Calculated properties

When Na6Cu3Ti2SnO12 (#12) is calculated with derived from displacements and Berry phases for the dielectric response (r2SCAN), the wavenumber of the lowest infrared-active vibration is 121 cm-1.
We ran DFT (r2SCAN) on Al4BCP (#74) and found that its modulus of rigidity is 96 GPa and its Young's modulus E is 230 GPa.
We ran DFT (r2SCAN) on spinel Zr3N4 and found that its mass density is 5.74 g/cm^3, its ΔE vs. competing phases is 43 meV per atom and its cohesive energy is 6.94 eV/atom. Experimentally, Zr3N4 (phase not stated) has a density of 5.9 g/cm³.
When ZnGe2Se (#160) is calculated with DFT (r2SCAN), the mass density is 5.22 g/cm^3, the ΔE vs. competing phases is 123 meV per atom and the cohesive energy is 3.24 eV/atom.
We ran a learned potential, quasi-harmonic to first order, on a structure that the potential relaxed and DFT didn't on MoReSi2 (#187) and found that its average linear thermal expansion coefficient at 300 K (machine-learning potential) is 4.8 ppm/°C, its average coefficient of linear thermal expansion between 300 and 1000 K from a machine-learned interatomic potential is 5.4 ppm/°C, its average Grüneisen parameter at 300 K from a machine-learning potential is 1.31, its thermal pressure coefficient at 300 K from a machine-learning potential is 3.22 MPa/K, its a-axis CTE at 300 K (MLIP) is 3.0 ppm/°C and its αb (300 K, MLIP) is 3.0 ppm/°C.
When Zn4Se3S (#215) is calculated with r2SCANh, the static εr is 8.9.
When LiAg2VS4 (#31) is calculated with DFT (r2SCAN), the mass density is 3.86 g/cm^3, the ΔE vs. competing phases is 2 meV per atom and the cohesive energy is 3.73 eV/atom.
When LiPd2Al4 (#227) is calculated with DFT (r2SCAN), the mass density is 5.05 g/cm^3, the ΔE vs. competing phases is 1 meV per atom and the DOS(EF) is 0.28 per eV per atom.
We ran hybrid DFT (HSE06) on GaHfNbO6 (I-4) and found that its calculated smallest direct gap is 3.98 eV, its mass density is 7.06 g/cm^3 and its ΔE vs. competing phases is 65 meV per atom.
We ran HSE06, of the electrons alone, at long wavelengths on GeB2As4O11 (C2) and found that its refraction index is 1.428 and its n_max − n_min is 0.136.
When Pb2Sn2Sb2Te (R-3m) is calculated with DFT (r2SCAN), the intermediate-to-maximum principal plasma frequency ratio is 0.80, the solar absorptivity of a planar surface is 26 %, the T_vis (daylight, 10 nm thick film) is 9 %, the quasi-static Q_LSPR (−ε1/ε2) at 350 nm is 2.22, the R at 350 nm is 80 % and the reflectance difference between polarizations at 350 nm is 3 points.
When ThPo7O16 (#225) is calculated with DFT (r2SCAN), the bulk elastic modulus is 185 GPa.
When Er2HfS5(131) surface (#12) is calculated with r2SCAN+rVV10, the E_surf is 0.64 J/m².
We ran DFT (r2SCAN) on WC-type MoP and found that its modulus of rigidity is 146 GPa and its Young's modulus E is 362 GPa.
When Ra6IrPt (#146) is calculated with DFT (r2SCAN), the E_form is -0.33 eV/atom.
When WAlGe (C2/c) is calculated with DFT (r2SCAN), the modulus of rigidity is 98 GPa and the Young's modulus E is 250 GPa.
We ran DFT (r2SCAN) on AgCd3(201) surface (#59) and found that its workfunction is 4.13 eV.
When WSiO4 (#141) is calculated with r2SCAN+U, the E_form is -2.23 eV/atom.
When Ag3Sn (#139) is calculated with r2SCAN+rVV10, the modulus of rigidity is 24 GPa and the Young's modulus E is 67 GPa. Experimentally, Ag3Sn (Pmmn) has a Young's modulus of 75 GPa (nanoindentation).
We ran DFT (r2SCAN) on Ti2VC3 (#71) and found that its modulus of rigidity is 210 GPa and its Young's modulus E is 505 GPa.
When MgBi2 (#166) (no spin) is calculated with r2SCAN+rVV10, the E_form is -0.01 eV/atom.
When MgSiBP3 (Cc) is calculated with DFT (r2SCAN), the bulk elastic modulus is 101 GPa.
We ran DFT (r2SCAN) on Sr2Rh3Ir2B4 (#70) and found that its total magnetic moment per atom is 0.00 μ_B/atom.
When Th2CO2 (P-3m1) (carriers: both) is calculated with PBEsol, with HSE06's band energies, the hole transport lifetime τtr is 8 fs, the magnitude of the thermoelectric power α for hole doping of 10¹⁸ cm⁻³ within that model is 680 μV K⁻¹, the acoustic-phonon contribution to the hole resistivity, to the nearest 5% is 10 %, the hole density-of-states effective mass (HSE06 bands) is 5.37 m_0 and the ambipolar mobility is 13 cm²/Vs.